First-principles data

rock-salt LiH, on the r2SCAN structure; HSE06 with spin-orbit coupling; computed E_gap 3.97 eV
Br9 Rb3 Sb2 (P-3m1); PBE0; volume per atom 38.5 A^3/atom; vs lab value: volume = 37.89 Å³/atom (diffraction)